compound, symmetry, system, expt., method, remark, calculated smallest valence-to-conduction band gap at the same k-point [eV]
AlGaCl6, C2, "sheet, 2 layers", -, PBE0@PBE, -, 6.084
wurtzite MgSe, P63mc, -, "MgSe (zinc blende, F-43m): band gap = 4.05 eV (300 K)", r²SCAN+D3(BJ), -, 3.380
CdZn3O4, #156, "(11-20) facet, 5.0 Å thick", "CdZn3O4 (alloy, P63mc): band gap = 2.46 eV (film, near-band-edge luminescence)", PBE, -, 1.303
β-Ga2O3, C2/m, "(100) surface, 12.1 Å film", "bulk Ga2O3 (β, monoclinic, C2/m): smallest direct gap = 4.76 eV", PBE0@PBE, -, 4.407
zinc-blende ZnS, #216, -, "band gap = 3.8 eV (cubic, single crystal)", HSE06@PBE, -, 3.319
HfO2, #29, "(1 0 0) facet, 5.3 Å thick", "bulk HfO2 (monoclinic, P21/c): smallest direct gap = 5.61 eV (powder, 300 K, diffuse reflectance)", HSE06@PBE, -, 5.909
Al2GaP2As, #44, "(0 1 0) facet, 11.7 Å thick", -, PBE, -, 1.708
MgCdAsCl, P3m1, "(11-20) surface, 8.8 Å film", -, PBEsol, "doubtful: the cells may differ in a second way, such as a distortion that only some of them made, so their differences needn't come from the stated change", 0.423
fergusonite YNbO4, #15, -, "band gap = 4.1 eV (powder, absorption edge and luminescence excitation)", PBE, -, 3.738
Sr2PdO3, Immm, -, -, HSE06@PBE, -, 2.299
CaZnF4, #65, "(0 1 0) facet, 10.6 Å thick", -, PBEsol, -, 4.318
2H-SnS2, P-3m1, "sheet, 1 layer", "bulk SnS2 (CdI2 type, P-3m1): smallest direct gap = 2.88 eV (single crystal, forbidden direct transitions, optical absorption)", LDA, -, 1.665
HfZrSe4, P21/m, "(010) surface, 5.9 Å film", -, HSE06@PBE, -, 1.644
PbCdSeTe, #160, -, -, r2SCAN, -, 1.186
Sr2ZrSnO6, #127, "(1 0 0) facet, 8.7 Å thick", -, HSE03, -, 3.474
Al2AsSb, R3m, -, -, PBE, -, 0.408
InTe, #140, "(1 0 1) facet, 8.1 Å thick", "bulk InTe (I4/mcm): band gap = 0.22 eV (polycrystal, optical absorption)", PBEsol, -, 0.502
CaHfO2F2, #160, "(11-20) facet, 5.5 Å thick", -, HSE06@PBE, -, 6.185
diamond-cubic Ge, Fd-3m, "(001) surface, 13.0 Å film, hydrogen-capped", -, HSE03, -, 1.226
zinc-blende GaP, #216, "(1 1 0) facet, 5.8 Å thick", bulk GaP (F-43m): smallest direct gap = 2.88 eV, HSE06@PBE, -, 1.603
CdZnTe2, #156, "(11-20) facet, 6.7 Å thick", -, HSE06@PBE, -, 2.582
delafossite CuInO2, R-3m, -, -, PBEsol, -, 0.691
Sn3S5Se, #146, "2D slab, 3 monolayers", -, rSCAN, -, 1.570
K4HgP2, R-3m, "(11-20) surface, 11.2 Å film", -, HSE06@PBE, -, 1.235
alpha-cristobalite-like CO2, P41212, "(100) surface, 10.2 Å film", -, HSE03, -, 6.990
ScAlN2, P3m1, "(11-20) surface, 5.0 Å film", -, HSE06, -, 2.820
Ge3SSeTe, P3m1, "(11-20) surface, 9.9 Å film", -, HSE06, "doubtful: the cells may differ in a second way, such as a distortion that only some of them made, so their differences needn't come from the stated change", 0.927
CoP2, P21/c, "(100) surface, 10.1 Å film", "bulk CoP2 (P21/c): band gap = 0.34 eV (powder, temperature dependence of resistivity)", r²SCAN0, "doubtful: the step to a band edge, which was taken from another method's bands, may not hold here", 1.374
KNaF2, R-3m, "(11-20) surface, 8.7 Å film", -, PBE, -, 4.755
InScZnO4, #160, "(11-20) facet, 6.8 Å thick", -, PBEsol, -, 1.898
GeBiSbTe4, R3m, "sheet, 2 layers", "bulk GeBiSbTe4 (trigonal, R-3m): band gap = 0.2 eV", optB88-vdW, -, 0.529
CaPbTe2, R-3m, "(11-20) surface, 6.8 Å film", -, RPBE, -, 0.414